Computed values

## GeBi2Sb2Se7 in P3m1
rVV10 results
unit-cell edge length a: 4.160 Å
lattice parameter c: 22.59 Å

## GaAl3N3P in P3m1
MACE-MPA-0 (machine-learned potential) results
ΔHf: -0.97 eV/atom

## InSbSeTe2 in Imm2
PET-OMAD-S (machine-learned potential) results
ΔHf: -0.16 eV/atom

## AgCuIn4 in I422
MACE-MPA-0 (machine-learned potential) results
single-crystal elastic constant C44: 8.37 GPa

## ordered CdSe0.1S0.1Te0.8 in Pm
PET-MAD-S 1.6 (machine-learned potential) results
speed of sound (shear waves, polycrystal): 1.511 km s⁻¹
Debye temperature from elastic wave velocities: 157.0 K

## BaRh2 in Fd-3m, Rb_Ba, 1 in 8
DFT-PBEsol results
N(E) within ~0.4 eV of EF: 1.491 states/eV per atom

## CaF2-type CoSi2, Pd_Co, 1 in 8
BLYP results
N(E) within ~0.4 eV of EF: 0.308 states/eV per atom

## ordered GaP0.4As0.6 in Imm2, (100)-oriented surface, 5.9 Å film
HSE06@PBE results
computed bandgap: 0.94 eV
measured: bulk GaP0.4As0.6 (alloy, F-43m): band gap 1.91 eV (300 K)